Calculated properties

| Formula | Space group | Functional | Volume [Å³/atom] | experiment |
|---|---|---|---|---|
| β-CrPO4 | Cmcm | PBE | 10.6 | CrPO4 (Imma): volume 11.74 Å³/atom (diffraction) |
| LiFeO2 | Cccm | r2SCAN | 8.9 | - |
| Re2Ni2BeSi | Cmcm | r2SCAN | 11.1 | - |
| AgCuS | Pnma | PBEsol | 17.0 | AgCuS (Pmc21): volume 17.58 Å³/atom (13 K, diffraction) |
| A-site-ordered perovskite Cu3CdMn4O12 | - | PBE | 9.5 | - |
| Cu2FeHfS4 | Pc | r2SCAN | 18.9 | - |
| Rb3NiO2 | P42/mnm | r²SCAN+rVV10 | 23.4 | - |
| PSI | P21/c | rev-vdW-DF2 | 27.8 | - |